DFT results

In$_{2}$BSb$_{3}$ [P-3m1] | PET-OMat-S (machine-learned potential) | incompressibility: 40 GPa
SnLa$_{2}$TiO$_{6}$ [R-3] | LDA (remark: doubtful) | electron effective mass m*: 0.89 m₀
rock-salt InTe, under biaxial strain of -2.4% in the (001) plane | PBE+D3(BJ) | theoretical band gap: 0.00 eV; vs expt.: unstrained InTe (tetragonal TlSe-type, I4/mcm): band gap 0.4 eV (77 K, scanning tunnelling spectroscopy)
PbSi$_{2}$C$_{2}$Sn [Imm2], 3 GPa | r²SCAN | theoretical band gap: 0.00 eV
ZrHfN2 [Pmmn] | SCAN | theoretical band gap: 0.00 eV
SiGeO$_{4}$ [P1] | PBEsol | theoretical band gap: 4.15 eV
In$_{3}$GaP$_{4}$ [I-43m] | PET-MAD-S 1.6 (machine-learned potential) (remark: without LO-TO splitting) | highest Γ-point phonon frequency: 315 1/cm
Cs2LaYZn2Te6 [C2/m], +2% strain along [001], no Poisson relaxation | PBE | mean distance to the closest neighbouring atom: 2.984 Å | minimum distance from Zn to its nearest neighbors: 2.672 Å | largest Zn–ligand distance in the first coordination shell: 2.789 Å
h-BN [P6$_{3}$/mmc] | rVV10 | theoretical band gap: 3.58 eV; vs expt.: band gap 5.8 eV (hexagonal, 298 K)
HfMoS4, sheet, +0.75% biaxial strain in its plane | PBEsol | mean distance to the closest neighbouring atom: 2.439 Å | thickness between the outermost atoms: 3.138 Å | minimum distance from Hf to its nearest neighbors: 2.500 Å | largest Hf–ligand distance in the first coordination shell: 2.572 Å
Li2Ni3O3F2 [I4/mmm] | r²SCAN | largest single-site spin moment (m$_{max}$): 1.610 μB
Mo$_{4}$SeTe$_{7}$ [P3m1], -1% [1-100] uniaxial strain | LDA (remark: doubtful) | electron effective mass m*: 0.54 m₀
In3AlSb4 [Cm], Cm order with 38% unlike pairs | optB88-vdW | theoretical band gap: 0.00 eV
Ag$_{5}$AuSn$_{2}$ [Pmm2], in the Ag$_{5}$CuSn$_{2}$ lattice | PBE | mean distance to the closest neighbouring atom: 2.940 Å | mean Au-site bond distance (CN = 12): 2.981 Å
B1 CsCl, +2% [110] uniaxial strain | HSE06 | theoretical band gap: 6.24 eV; vs expt.: unstrained CsCl (Pm-3m): band gap 8.3 eV
Ru3Ir [Pmm2] | vdW-DF2 | V/N: 15.1 A^3/atom
SnSTe [P-6m2], in the WSTe lattice | rVV10 | mean distance to the closest neighbouring atom: 2.806 Å | mean Sn-site bond distance (CN = 6): 2.896 Å
Ge$_{3}$Si$_{3}$N$_{8}$ [C2], under biaxial strain of +0.75% in the (010) plane | PBE | largest N–ligand distance in the first coordination shell: 1.894 Å | ε$_{zz}$ (z normal to the (010) plane): -0.796 %
cubic perovskite RbPbI$_{3}$ | revPBE | incompressibility: 13 GPa
As$_{2}$CoAlO$_{6}$ [Pmm2] | rev-vdW-DF2 | formation energy: -1.44 eV/atom
Ge$_{2}$Sc$_{2}$Te$_{5}$ [P-3m1], under biaxial strain of +1% in the (0001) plane | LDA | energy difference ΔE with respect to the unstrained lattice: 1.435 meV per atom | mean biaxial stress (tension positive): 0.893 GPa
PdSeS [P2$_{1}$/c], -1% [001] uniaxial strain | r2SCAN+rVV10 (remark: without LO-TO splitting) | highest Γ-point phonon frequency: 443 1/cm
Sn$_{3}$Ge$_{3}$Si$_{2}$ [Pmm2] | PET-OMAD-S (machine-learned potential) | isotropic shear modulus μ (Hill approximation): 26.65 GPa | Hill Young's modulus E$_{H}$: 68.96 GPa | VRH Poisson's ratio: 0.294 | Vickers hardness predicted by an empirical model: 4.024 GPa | isotropic aggregate V$_{P}$: 4.276 km/s | aggregate shear-wave velocity V$_{S}$: 2.310 km/s
BiSbSe3 [Cm] | r2SCAN+D3(BJ) (remark: doubtful: it includes the strain energy of another functional's geometry) | formation energy: -0.31 eV/atom
Cr2SiO4 [Fddd], +1.5% uniaxial strain along [001] | PBE | V/N: 11.3 A^3/atom; vs expt.: unstrained Cr2SiO4 (Fddd): volume 10.89 Å³/atom (diffraction)
MgNb2S6 [P42/mnm] | SevenNet-0 (machine-learned potential) | formation energy: -0.83 eV/atom
Na$_{3}$ScI$_{6}$ [Fm-3m], 1.5 GPa | PBEsol | V/N: 37.1 A^3/atom
Cd$_{2}$ZnS$_{2}$Se [I-4m2] | PET-OMAD-S (machine-learned potential) | formation energy: -0.65 eV/atom
WSSe, ultrathin sheet, +3% in-plane biaxial strain | WC | wavenumber of the lowest-lying optical phonon at the Brillouin zone centre (negative if imaginary): 196.7 1/cm
NbPBr [P-6m2], under biaxial strain of -1.5% in the (0001) plane | LDA | theoretical band gap: 0.00 eV
HfPdS$_{4}$ [P2/m] | r2SCAN+rVV10 | formation energy: -1.03 eV/atom
SnSiO$_{4}$ [Cmmm], +0.5% [001] uniaxial strain | PET-OMat-S (machine-learned potential) | energy difference ΔE with respect to the unstrained lattice: 0.272 meV per atom | uniaxial stress (+ tensile, − compressive): 1.677 GPa